DFT results

When Hf2TaGe6 (C222) is calculated with r2SCAN+SOC, the computed Eg is 0.00 eV.
We ran TM on Ag2AuSb4 (C2/m) (-0.5% biaxial strain in the (001) plane) and found that its computed Eg is 0.00 eV.
When beta-WB (Cmcm) (-1.6% uniaxial strain along [010]) is calculated with HSE06, the computed Eg is 0.00 eV. When unstrained WB (Cmcm) is measured, the band gap is 0 eV (a metal, no gap).
When tetragonal SrMnP (P4/nmm, no. 129) (at 4.5 GPa) is calculated with HSE06 (remark: doubtful: the cell isn't fully relaxed), the computed Eg is 0.00 eV.